Computed values

Calculations on TiSTe in P-6m2, hexagonal (at 6 gigapascals) with r²SCAN+D3(BJ) yield an a-axis length of 3.383 Å, a c-axis lattice parameter of 12.31 Å, a ρ_calc of 5.649 g/cc, a mean nearest-neighbour (NN) spacing of 2.575 Å, a minimum distance from S to its nearest neighbors of 2.436 Å and a longest S–neighbour distance in the first coordination sphere of 2.436 Å.

With HSE, we obtain for Li2O in P42/mnm an a-axis length of 4.271 Å, a c-axis lattice parameter of 3.052 Å, a ρ_calc of 1.783 g/cc, a mean nearest-neighbour (NN) spacing of 1.886 Å and a mean Li–neighbor distance (3 nearest neighbors) of 1.896 Å. As measured, Li2O (Fm-3m) has a density of 2013 kg/m³ (298 K).

With r²SCAN, we obtain for Co2Ni in P-3m1 an a-axis length of 2.463 Å, a c-axis lattice parameter of 6.062 Å, a ρ_calc of 9.204 g/cc, a mean nearest-neighbour (NN) spacing of 2.453 Å and a mean Co–neighbor distance (12 nearest neighbors) of 2.464 Å.

With r²SCAN, we obtain for InAl2BAs4 in R3m, rhombohedral an a-axis length of 3.950 Å, a c-axis lattice parameter of 39.08 Å, a ρ_calc of 4.521 g/cc and a mean nearest-neighbour (NN) spacing of 2.344 Å.

With r²SCAN, we obtain for AlBN2 in P3m1, trigonal (at 6 gigapascals) an a-axis length of 2.834 Å, a c-axis lattice parameter of 4.621 Å, a ρ_calc of 3.399 g/cc, a mean nearest-neighbour (NN) spacing of 1.632 Å, a minimum distance from B to its nearest neighbors of 1.511 Å and a longest B–neighbour distance in the first coordination sphere of 1.511 Å.

With r²SCAN, we obtain for GaB2P3 in P3m1, trigonal (at 8 gigapascals) an a-axis length of 3.342 Å, a c-axis lattice parameter of 8.392 Å, a ρ_calc of 3.769 g/cc, a mean nearest-neighbour (NN) spacing of 1.991 Å, a minimum distance from P to its nearest neighbors of 1.930 Å and a longest P–neighbour distance in the first coordination sphere of 2.022 Å.

With HSE, we obtain for BaAgSeF in P4/nmm an a-axis length of 4.363 Å, a c-axis lattice parameter of 9.518 Å, a ρ_calc of 6.291 g/cc, a mean nearest-neighbour (NN) spacing of 2.714 Å, a minimum distance from Ba to its nearest neighbors of 2.652 Å and a longest Ba–neighbour distance in the first coordination sphere of 2.652 Å.

With HSE, we obtain for CaPbHf2O6 in Imm2, orthorhombic an a-axis length of 5.787 Å, a cell length b of 8.062 Å, a c-axis lattice parameter of 5.746 Å, a ρ_calc of 8.675 g/cc, a mean nearest-neighbour (NN) spacing of 2.153 Å and a mean Hf–neighbor distance (6 nearest neighbors) of 2.086 Å.

Calculations on SrAu2ZnAl2 in C2/m, monoclinic with r²SCAN yield an a-axis length of 7.616 Å, a cell length b of 4.374 Å, a c-axis lattice parameter of 7.479 Å, a ρ_calc of 8.010 g/cc, a mean nearest-neighbour (NN) spacing of 2.732 Å and a mean Zn–neighbor distance (12 nearest neighbors) of 2.877 Å.

With r²SCAN, we obtain for CdSnAs2 in P-4m2, tetragonal (-1.2% (001) biaxial strain) an a-axis length of 4.227 Å, a c-axis lattice parameter of 6.280 Å, a ρ_calc of 5.638 g/cc, a mean nearest-neighbour (NN) spacing of 2.632 Å, a minimum distance from Sn to its nearest neighbors of 2.634 Å and a longest Sn–neighbour distance in the first coordination sphere of 2.634 Å. Experimentally, unstrained CdSnAs2 (chalcopyrite, I-42d) has a density of 5.72 g/cm³.

With r²SCAN, we obtain for Ag2HgSnS4 in I-42m, tetragonal (uniaxial strain ∥ [001]: -1%) an a-axis length of 5.780 Å, a c-axis lattice parameter of 11.82 Å, a ρ_calc of 5.577 g/cc, a mean nearest-neighbour (NN) spacing of 2.474 Å, a minimum distance from Ag to its nearest neighbors of 2.541 Å and a longest Ag–neighbour distance in the first coordination sphere of 2.541 Å. As measured, unstrained Ag2HgSnS4 (orthorhombic) has a density of 5.774 g/cm³ (calculated from lattice parameters, X-ray).

With r²SCAN, we obtain for GeSi3C3Sn in Cm, monoclinic (-0.5% (010) biaxial strain) an a-axis length of 6.755 Å, a cell length b of 6.886 Å, a c-axis lattice parameter of 5.739 Å, a ρ_calc of 4.707 g/cc, a mean nearest-neighbour (NN) spacing of 1.995 Å and a minimum distance from Ge to its nearest neighbors of 2.245 Å.

With r²SCAN, we obtain for In2AlN3 in P3m1, trigonal an a-axis length of 3.381 Å, a c-axis lattice parameter of 8.388 Å, a ρ_calc of 5.973 g/cc, a mean nearest-neighbour (NN) spacing of 2.017 Å, a minimum distance from In to its nearest neighbors of 2.120 Å and a longest In–neighbour distance in the first coordination sphere of 2.189 Å.

Calculations on monoclinic Ba2BiTaO6 with r²SCAN yield an a-axis length of 10.46 Å, a cell length b of 6.046 Å, a c-axis lattice parameter of 6.110 Å, a ρ_calc of 8.008 g/cc, a mean nearest-neighbour (NN) spacing of 2.171 Å and a β angle of the conventional unit cell of 125.3 deg.

Calculations on In4S5Te in C2/m with r²SCAN yield an a-axis length of 16.31 Å, a cell length b of 3.906 Å, a c-axis lattice parameter of 8.066 Å, a ρ_calc of 5.025 g/cc, a mean nearest-neighbour (NN) spacing of 2.602 Å and a β angle of the conventional unit cell of 106.1 deg.

With HSE06+D3, we obtain for CuC2N3 in Cmcm an a-axis length of 3.575 Å, a cell length b of 6.214 Å, a c-axis lattice parameter of 15.64 Å, a ρ_calc of 2.477 g/cc, a mean nearest-neighbour (NN) spacing of 1.290 Å and a minimum distance from Cu to its nearest neighbors of 1.809 Å. In the lab, it shows a = 3.563, b = 6.111, c = 15.259 Å (293 K, powder X-ray diffraction, on the paper's own axes).